Task: estimate the PBEsol result for Cu3 Ni2 Pt2 Ru1 (Fmmm, #69).
Answer: volume 12 Å³/atom

Task: estimate the rigid-ion Morse (force field) result for MgZnO2 (R3m) (+1% biaxial strain in the (0001) plane).
Answer: volume 12 Å³/atom

Task: estimate the PET-OMat-S (machine-learned potential) result for Ag4 Cu2 Ga1 (I4/mmm, #139).
Answer: volume 17 Å³/atom

Task: estimate the PBEsol result for As1 Cs2 F6 Rb1 (Fm-3m, #225).
Answer: volume 21 Å³/atom

Task: estimate the vdW-DF2 result for wurtzite AlN.
Answer: volume 11 Å³/atom
In the lab, AlN (P63mc) shows a volume of 10.43 Å³/atom (diffraction).

Task: estimate the r²SCAN+D3(BJ)-ATM+SOC result for Ac1 In1 Li2 S1 Se3 (Cm, #8).
Answer: volume 24 Å³/atom

Q: What does PBEsol give for Si7 Sn1 (Amm2, #38)?
A: The volume is 22 Å³/atom.

Q: What does EAM (force field) give for WPt2Cu (Cmmm)?
A: The volume is 15 Å³/atom.

Q: What does MACE-MPA-0 (machine-learned potential) give for Ge1 Ni1 Zn1 (P4/nmm, #129)?
A: The volume is 15 Å³/atom.

Task: estimate the HSE06 result for Co3 Ge1 Pd1 Si3 (R3, #146).
Answer: volume 12 Å³/atom

Q: What does optB88-vdW give for Nb1 S2 Se2 W1 (P-6m2, #187)?
A: The volume is 20 Å³/atom.

Q: What does HSE06 give for Ca2 Ir1 Ni1 O6 (I4/m, #87) (remark: doubtful: the run may have ended in a false, metastable or unconverged electronic or spin state)?
A: The volume is 11 Å³/atom.